First-principles data

* Mg₂Cu (P6₃/mmc): r²SCAN+rVV10 E_form 0.00 eV atom⁻¹ [expt.: Mg2Cu (Fddd): formation enthalpy = -29.41 kJ/mol (calorimetry)]
* ordered Ba₀.₃₇₅Sr₀.₆₂₅Ge₂ (Pm): r2SCAN (remark: doubtful: it includes the strain energy of another functional's geometry) E_form -0.55 eV atom⁻¹
* Sc₆AsP₂S₃ (C2/m): TPSS (remark: doubtful: it includes the strain energy of another functional's geometry) E_form -1.81 eV atom⁻¹
* Li₃PO₄ (P3̄m1): LDA (remark: doubtful: it includes the strain energy of another functional's geometry) E_form -2.71 eV atom⁻¹ [expt.: Li3PO4 (Pmn21): formation enthalpy = -2096 kJ/mol (powder, 298.15 K, evaluated thermochemical data)]
* CsSn4Bi3 (P4/mmm): LDA E_form -0.08 eV atom⁻¹
* Zr₂Sn (I4/mcm): r²SCAN+SOC E_form -0.51 eV atom⁻¹
* LaAg5 (F-43m): PBEsol E_form -0.19 eV atom⁻¹
* Nb₄TiCN₄ (P6̄m2): PBEsol E_form -1.18 eV atom⁻¹
* Sn₆Se₅Te (C2/m): r2SCAN E_form -0.38 eV atom⁻¹
* Hf4VMo3Ga4 (I-42m): r2SCAN E_form -0.42 eV atom⁻¹
* Te₂P₂Se (R3̄m): PBEsol+D3 E_form 0.05 eV atom⁻¹
* ordered Cd₀.₂Zn₀.₈Te (P3m1): AM05 (remark: doubtful: it includes the strain energy of another functional's geometry) E_form -0.39 eV atom⁻¹
* Ag₈SF₆ (R3̄): MS1 (remark: doubtful: it includes the strain energy of another functional's geometry) E_form -0.75 eV atom⁻¹
* ScIr2Pb (Fm-3m): r²SCAN+rVV10 E_form -0.38 eV atom⁻¹
* TiNi2Cu (I-4m2): SevenNet-l3i5 (machine-learned potential) E_form -0.35 eV atom⁻¹
* YSc₂InN₄ (Pmmm): PBEsol E_form -1.38 eV atom⁻¹